DFT results

Within AM05, Cd₅HgS₆ (P3m1) (+3.38% [0001]/[11-20] shear strain) is found to have a calculated lowest direct band-gap energy E_dir of 0.630 eV.
In the lab, MgF2 (P42/mnm) at ambient pressure shows a band gap of 12.4 eV (reflectance). rutile MgF2 (P42/mnm) (at 2.5 GPa) was studied in r2SCAN meta-GGA, where its calculated lowest direct band-gap energy E_dir equals 8.260 eV.
As measured, unstrained SrTiO3 (cubic perovskite, Pm-3m) has a smallest direct gap of 3.75 eV. Within GW (G0W0 from PBE), cubic SrTiO3 (Pm-3m) (+1% biaxial strain in the (110) plane) is found to have a calculated lowest direct band-gap energy E_dir of 3.456 eV.
calcium metatantalate (P4₂/mnm) (ε_biax = +2.4% in the (100) plane, all other strains zero) was studied in revPBE, where its calculated lowest direct band-gap energy E_dir equals 2.383 eV.
Within HSE06 hybrid DFT, AuAlCl₂Br₂ (Cm) is found to have a calculated lowest direct band-gap energy E_dir of 2.542 eV.
Ba₄PdO₆ (R-3c) (biaxial ε∥ = +1.6%, (10-10) plane) was studied in HSE06@PBE, where its calculated lowest direct band-gap energy E_dir equals 2.883 eV.
RbGaO₂ (Fd-3m) (biaxial ε∥ = +1%, (001) plane) was studied in DFT (PBEsol), where its calculated lowest direct band-gap energy E_dir equals 2.522 eV.
Within GW (G0W0 from PBE), InAlO3 (P63/mmc) is found to have a calculated lowest direct band-gap energy E_dir of 4.432 eV.